First-principles data

Formula; Symmetry; System; Theory; Remark; Result; experimental value
hauerite (manganese disulfide); -; -; RPBE; -; lattice parameter a 6.119 Å; a = 6.108 Å (C2 (pyrite type), diffraction)
hexagonal chromium monohydride; #194; -; PBE0; -; "C33 167 GPa; C44 67.0 GPa; C66 80.4 GPa"; -
EuIrGe3; #107; -; rev-vdW-DF2; -; volume 19.8 A^3/atom; -
CsLu7Se11; #64; -; PBE; -; calculated energy gap 1.53 eV; -
orthorhombic praseodymium scandate; -; -; rVV10; 4f levels left out; calculated energy gap 4.23 eV; band gap 4.74 eV
Gd5Si3; #193; -; PBE+D3; -; spin moment at the Gd site 7.16 μB; -
CaCu5-type lanthanum pentanickel; -; -; revPBE; -; "lattice parameter a 5.039 Å; unit-cell parameter c 4.012 Å"; a = 5.017, c = 3.986 Å (polycrystal)
chromium monoboride (CrB); #63; -; SCAN; -; "lattice parameter a 2.902 Å; unit-cell parameter b 7.807 Å; unit-cell parameter c 2.907 Å"; a = 2.967, b = 7.853, c = 2.927 Å (polycrystal, X-ray diffraction, on the paper's own axes)
GdPt2; Fd-3m; -; PET-OMat (a learned potential that was trained on PBE), at its own relaxed structure and not DFT's; -; E_form -1.11 eV/atom; formation enthalpy -299.9 kJ/mol (powder, direct synthesis calorimetry)
monoclinic GaTe; C2/m; -; PBE+D3; of the electrons alone, at long wavelengths; "refr. index 3.37; optical anisotropy Δn 0.187"; -
CdO; Fm-3m; -; rev-vdW-DF2; -; volume 13.2 A^3/atom; volume 12.94 Å³/atom (diffraction)
chromium(III) oxychloride (CrOCl); #59; on the r2SCAN+U+rVV10 structure; HSE06; -; calculated energy gap 3.29 eV; band gap 2.8 eV (bulk)
hexagonal tetraphosphorus decaoxide; #161; -; r²SCANh; -; calculated energy gap 7.67 eV; P4O10 (amorphous): optical gap 8.6 eV (UV absorption edge)
manganese niobate (MnNb2O6); #60; -; LDA; -; volume 11.0 A^3/atom; volume 11.73 Å³/atom (diffraction)
rock-salt CrN; Fm-3m; -; rVV10; -; E_form -0.53 eV/atom; formation enthalpy -123.1 kJ/mol (298 K)
α-sodium iridate; -; -; r²SCAN+D4; without LO-TO splitting; highest phonon wavenumber at q = 0 (without LO–TO splitting) 578 cm^-1; -
B20 iron germanide; -; -; rVV10; -; net magnetization 0.52 μB per atom; saturation moment per atom 0.5 μB (cubic B20)
KFeO2; Pbca; -; r²SCAN+rVV10; -; spin moment at the Fe site 3.49 μB; ordered moment 3.91 μB (for Fe)
sodium triborate (NaB3O5); #14; -; RPBE; -; E_form -2.27 eV/atom; formation enthalpy -2299.1 kJ/mol (monoclinic, 298 K)
FeSi-type osmium monosilicide; #198; -; r²SCAN+rVV10; -; cohesive energy 7.08 eV/atom; -
B3 aluminum arsenide; -; -; vdW-DF3-opt2; -; volume 23.1 A^3/atom; volume 22.67 Å³/atom (diffraction)
HfB2O5; #14; -; revPBE+D3; -; "C33 432 GPa; C44 149 GPa; C66 125 GPa"; -
wurtzite beryllium oxide; -; -; PBE0; -; E_form -2.87 eV/atom; formation enthalpy -609.4 kJ/mol (bromellite, 298.15 K)
CsCl-type cesium bromide; #221; -; vdW-DF3-opt2; -; bulk elastic modulus 18 GPa; bulk modulus 15.8 GPa